Calculated properties

Q: What does PBE give for Si5GeP8 [No. 6] (-1.5% isotropic strain within the (010) plane)?
A: The atomic volume is 20.2 Å3/atom.

Task: estimate the PET-MAD-S 1.6+D3(BJ) (machine-learned potential) result for Al2NP [No. 156].
Answer: VRH shear modulus G 63.19 GPa, E_Hill 162.7 GPa, elastic stiffness constant C11 202.4 GPa, elastic stiffness constant C12 69.26 GPa, elastic stiffness constant C13 91.00 GPa and elastic stiffness constant C33 254.2 GPa

Task: estimate the PBEsol result for ZrTi2VSi4 [No. 47] (under 5 GPa).
Answer: distance from titanium to the furthest atom in its first coordination sphere 2.907 Å and volume strain εV -3.217 %

Q: What does rSCAN give for Co2Ag2AlAs [No. 156] (+4.5% uniaxial strain parallel to [0001]) (remark: doubtful)?
A: The net magnetization is 0.37 μB/atom.

Q: What does PBE give for Mn4Hf2Si5 [No. 72]?
A: The atomic volume is 13.5 Å3/atom.

Q: What does r²SCAN+rVV10 give for fluorite-type Al2Cu?
A: The atomic volume is 15.6 Å3/atom.
In the lab, Al2Cu (I4/mcm) shows a volume of 14.96 Å³/atom (diffraction).

Task: estimate the PBE result for MgZnSSe [No. 25].
Answer: distance from magnesium to the furthest atom in its first coordination sphere 2.564 Å

Q: What does MACE-MPA-0 (machine-learned potential) give for rock-salt NdSe?
A: The polycrystalline longitudinal elastic wave velocity vl is 3.876 km/s, the aggregate shear-wave velocity VS is 1.973 km/s and the ΘD (elastic) is 220.2 K.

Q: What does PBE give for a sheet of PtSe2 (+1.2% uniaxial strain in its plane, at right angles to a shortest lattice vector) (remark: doubtful)?
A: The direction-averaged hole mass mh (harmonic mean) is 4.525 m0.

Task: estimate the LDA+U result for ZnCr2O4 [No. 227] (-1.2% isotropic strain within the (001) plane) (remark: not the ground state).
Answer: maximum atom-resolved spin moment 2.921 Bohr magnetons

Task: estimate the PW91 result for ScAlO3 [No. 155].
Answer: calculated minimum direct energy gap 4.551 eV

Q: What does PBE+D3(BJ) give for TiS2 [No. 186] (fixed SnS2 cell)?
A: The calculated bandgap energy is 0.26 eV.
Experimentally, unstrained TiS2 (1T, P-3m1) has a band gap of 0.17 eV.

Q: What does PBE give for wurtzite ZnS [P63mc]?
A: The atomic volume is 20.2 Å3/atom.
Experiment gives ZnS (P63mc) a volume of 19.81 Å³/atom (diffraction).

Q: What does GW (G₀W₀@PBE) give for zinc-blende GeC [No. 216]?
A: The calculated bandgap energy is 2.32 eV.

Q: What does PBE+D3(BJ) give for Sb2Se2Te [R-3m] (-1% biaxial strain in the (0001) plane)?
A: The atomic volume is 27.6 Å3/atom.
When unstrained Sb2Se2Te (R3m) is measured, the volume is 28.79 Å³/atom (diffraction).

Task: estimate the LDA result for AuGaTe2 [No. 156] ((0001) biaxial strain, ε∥ = +2%, ε⊥ = 0) (remark: doubtful).
Answer: mean Fermi velocity ⟨vF⟩ 3.641 10⁵ m/s

Task: estimate the TPSS result for GeSi2C2Sn [No. 44] (remark: doubtful: it includes the strain energy of another functional's geometry).
Answer: enthalpy of formation 0.13 eV atom⁻¹

Task: estimate the PET-OMat-S (machine-learned potential) result for HfTiV2O8 [No. 44] (+0.8% isotropic strain within the (001) plane).
Answer: elastic strain energy 1.568 meV/atom and mean in-plane stress σ∥ (positive = tensile) 2.720 GPa

Q: What does vdW-DF-C09 give for m-Ni4B3 (-1% isotropic strain within the (100) plane)?
A: The atomic volume is 8.3 Å3/atom.
Experimentally, unstrained Ni4B3 (C2/c) has a volume of 8.52 Å³/atom (diffraction).

Task: estimate the PBE result for RuCuAl [No. 107].
Answer: enthalpy of formation -0.17 eV atom⁻¹

Q: What does PBE give for YSc2AlN4 [No. 1] (P1-type order, 58% pairs of dissimilar atoms)?
A: The direction-averaged hole mass mh (harmonic mean) is 0.591 m0.

Task: estimate the HSE06 result for a 2D sheet of ZrTiSn2S8.
Answer: calculated minimum direct energy gap 1.843 eV

Task: estimate the PBE result for Fe3CdSn [R3m].
Answer: atomic volume 16.1 Å3/atom

Task: estimate the WC result for Rb12IClBr10 [C2/m].
Answer: calculated bandgap energy 3.65 eV

Q: What does PBEsol give for cubic BaZrO3 [Pm-3m] (started as R3m)?
A: The calculated minimum direct energy gap is 3.328 eV.
Measurements on it find a smallest direct gap of 4.86 eV (cubic perovskite, UV-visible transmittance).

Q: What does LDA give for tetragonal HfO2 (+0.75% isotropic strain within the (001) plane) (remark: without LO-TO splitting)?
A: The highest Γ-point phonon frequency is 679 cm-1.
As measured, unstrained HfO2 (P21/c) has a highest zone-centre phonon of 773 cm⁻¹ (Raman scattering).

Task: estimate the PBE+D3(BJ) result for Hf2ZrSe6 [No. 164] (-0.8% isotropic strain within the (0001) plane) (remark: doubtful: the gap is so narrow that the bands may be crossed or inverted).
Answer: calculated minimum direct energy gap 1.034 eV

Task: estimate the SCAN result for GaAlO3 [Cm].
Answer: calculated bandgap energy 3.79 eV
When GaAlO3 (alloy, R-3c) is measured, the band gap is 6.45 eV (film, XPS energy-loss onset).

Q: What does HSE06@PBE give for InGa2AlO6 [No. 146] (-1.5% uniaxial strain parallel to [1-100])?
A: The calculated minimum direct energy gap is 4.182 eV.

Q: What does r²SCAN+D3(BJ) give for Ga3AlN3P [No. 156] (-0.75% isotropic strain within the (0001) plane)?
A: The mean density of states in a window of roughly ±0.2 eV centred on EF is 0.055 states/eV per atom.

Task: estimate the GW (G₀W₀@PBEsol) result for Sn3SiC4 [No. 215].
Answer: calculated bandgap energy 2.21 eV

Task: estimate the LDA result for cubic perovskite KNiF3.
Answer: net magnetization 0.00 μB/atom